First-principles data

compound; space group; system; experiment; theory; remark; result
Ti2N2O; I4/mmm; constrained to the Zr2N2O lattice; -; LDA; -; calculated VBM–CBM gap 0.7 eV
yttrium scandium indium nitride YSc2InN4; Cmmm; biaxial ε∥ = -0.5%, (001) plane; -; PBEsol; -; calculated Eg^dir 0.681 eV
NiSnO3; R-3; -0.75% uniaxial strain along [11-20]; -; rigid-ion Morse (force field); -; cell volume per atom 11 Å³/atom
SnHf2SiO8; Cmmm; on the lattice of SnGe2SiO8; -; AM05; -; calculated VBM–CBM gap 2.4 eV
NaCsGe2F6; Pm; -; -; HSE06; -; calculated Eg^dir 5.162 eV
Hf4ZnC2S; P-6m2; -; -; MACE-MPA-0 (machine-learned potential); without LO-TO splitting; highest Γ-point phonon frequency 452 cm-1
Ag3Al2GaS6; P31m; -; -; HSE06; -; cell volume per atom 19 Å³/atom
tin platinum selenide Sn2PtSe6; P-31m; -; -; r²SCAN; -; calculated VBM–CBM gap 1.1 eV
rubidium sodium indium bromide Rb2NaInBr4; P2/m; -; -; r²SCAN; -; "density ρ 3.576 g/cm3; average nearest-neighbor distance ⟨dNN⟩ 3.219 Å; lattice parameter a 8.059 Å; b 4.677 Å; length of lattice vector c 8.196 Å; conventional-cell β 109.2 deg"
Sn4Ge7Si; P3m1; -; -; PBEsol; -; "density of electronic states g(E) within roughly 0.4 eV on either side of the Fermi level 0.174 states/eV per atom; GH 28.34 GPa; VRH-averaged elastic modulus E 72.81 GPa; c11 90.60 GPa; c12 41.42 GPa; c13 31.13 GPa"
intermetallic Ba2ZnAu; P3m1; -; -; MACE-MPA-0 (machine-learned potential); -; formation energy per atom -0.3 eV per atom
B2 CuPd; Pm-3m; biaxial ε∥ = -1.5%, (111) plane; unstrained CuPd (Pm-3m): volume = 13.34 Å³/atom (diffraction); HISS; -; cell volume per atom 13 Å³/atom